1. YPtBi (yttrium platinum bismuthide) (F-43m, no. 216), silicon replacing bismuth, 1 in every 8 substituted: GGA-PBE computed energy gap between occupied and unoccupied states 0.000 eV
2. BiI₃ (bismuth triiodide) (P-31m, no. 162): PBE+D3(BJ) computed minimum vertical band gap 2.188 eV [experiment: BiI3 (R-3): smallest direct gap 1.96 eV (single crystal, spectroscopic ellipsometry)]
3. MgZnO2 (R3m), (11-20) surface, 8.1 Å film: HSE03 ionization potential 6.37 eV
4. Cd₂PCl (R3m, no. 160), selenium replacing chlorine, +2.4% biaxial strain in the (0001) plane (indexed on the ordered cell), 1 in 7: PBE+D3 energy of substitution 0.25 eV
5. Ge₉Si (R3m, no. 160), neutral missing germanium atom (site 5 of 9), 30-atom supercell, Si-rich conditions: rSCAN (remark: doubtful: it includes the strain energy of another functional's geometry) defect formation energy 2.95 eV
6. Ni₂FeBe (P4/mmm, no. 123), (110) slab, 7.2 Å thick layer: GGA-PBEsol (remark: doubtful: it includes the strain energy of another functional's geometry) E_surf 2.72 J/m2
7. ZnCd₂MgO₄ (P3m1, no. 156): GGA-PBEsol (remark: without LO-TO splitting) highest-frequency Γ mode without LO–TO splitting 575 cm-1
8. AlGaCo₂ (P4/mmm, no. 123), (110) slab, 4.1 Å thick layer: GGA-PBE WF 4.74 eV
9. In₄Se₃S (P3m1, no. 156): HSEsol computed maximum bandgap in the neighbourhood of the Fermi energy 1.038 eV, computed energy gap between occupied and unoccupied states 1.038 eV
10. ZnGeAsP (I2₁2₁2₁, no. 24): HSEsol computed band gap 1.33 eV
11. CoCl₂ (cobalt chloride), neutral cobalt-on-chlorine antisite in a sheet, 36-atom supercell, Cl-rich conditions: GGA-PBE defect formation energy 5.41 eV
12. RbInBr4 (P21/c), (010) surface, 3.6 Å film: GGA-PBEsol ionization potential 6.32 eV
13. Al₆VY (I4mm, no. 107), (100) slab, 8.0 Å thick layer: GGA-PBEsol density of states within about 0.2 eV of the Fermi energy 0.588 states/eV per atom
14. Zn₄Li₄AsP₃ (P-43m, no. 215): GGA-PBE mean atomic volume 16.3 Å3/atom
15. TiZr₂Hf₃N₆ (P2/m, no. 10): GGA-PBEsol mass per unit volume 10.49 g cm⁻³, nearest-neighbor distance averaged over all atoms 2.219 angstrom, a-axis length 5.483 angstrom, unit cell dimension b 3.169 angstrom, c-axis length 7.739 angstrom, β (conventional cell) 90.01 °
16. HfTiO₄ (hafnium titanate) (I-4m2, no. 119), (100) slab, 7.8 Å thick layer: r²SCAN electron affinity χ 3.65 eV